Crystal & Symmetry & System & Method & Remark & Result & experimental value \\
\hline
Cd4SSeTe2 & Pm & +2.4% biaxial strain in the (001) plane, other dimensions held & PBEsol & - & E$_{strain}$ 9.815 meV/atom; direction-averaged in-plane stress σ$_{ip}$ (positive for tension) 2.265 GPa & - \\
AgCdSb & F-43m & - & PBEsol & without LO-TO splitting & maximum zone-center phonon frequency (no LO-TO splitting) 134 cm-1 & - \\
tetragonal BiTb$_{2}$O$_{2}$ & I4/mmm, tetragonal & ε$_{biax}$ = -3% in the (100) plane & PBE & doubtful & E$_{strain}$ 12.44 meV/atom & - \\
cubic AlSb & F$\bar{4}$3m, cubic & uniaxially strained by +0.8% along [110] & PBE+D3(BJ) & - & computed smallest direct gap 1.480 eV & unstrained AlSb (F-43m): smallest direct gap = 2.22 eV \\
tetragonal NiPd$_{2}$PtSi$_{4}$ & P4mm, tetragonal & ε$_{biax}$ = -2.4% in the (001) plane & PW91 & doubtful: the k-mesh, or the interpolation on it, may be too coarse & average DOS within approximately ±0.2 eV of the Fermi level 0.279 states/eV per atom & - \\
orthorhombic SbNbO$_{4}$ & Pna2$_{1}$, orthorhombic & ε$_{biax}$ = -1% in the (001) plane & PBEsol & - & static dielectric constant ε$_{0}$ 62.8 & - \\
tetragonal SnZnO$_{2}$ & P4/nmm, tetragonal & - & rev-vdW-DF2 & without LO-TO splitting & maximum zone-center phonon frequency (no LO-TO splitting) 561 cm-1 & - \\
trigonal PtRu$_{2}$ & P$\bar{3}$m1, trigonal & - & PBE & - & (ρλ)_c 8.277 10⁻¹⁶ Ω m² & - \\
rhombohedral GaInO$_{3}$ & R3c, rhombohedral & uniaxially strained by +0.8% along [11$\bar{2}$0] & HSE06@PBE & - & computed smallest direct gap 3.346 eV & unstrained GaInO3 (β-Ga2O3 type, C2/m): band gap = 3.3 eV (approximate) \\
Bi4O4TeSe & Cmmm & +1% uniaxial strain along [010] & MACE-MPA-0 (machine-learned potential) & - & E$_{strain}$ 0.510 meV/atom; σ$_{uniaxial}$ (tensile > 0) 0.821 GPa & - \\
monoclinic CuCo & C2/m, monoclinic & - & LAK & - & magnetic moment 0.89 Bohr magnetons per atom & - \\
Ba1 Ca1 O6 Sn2 & Imm2 & - & PBEsol & - & computed VBM–CBM gap 1.69 eV & - \\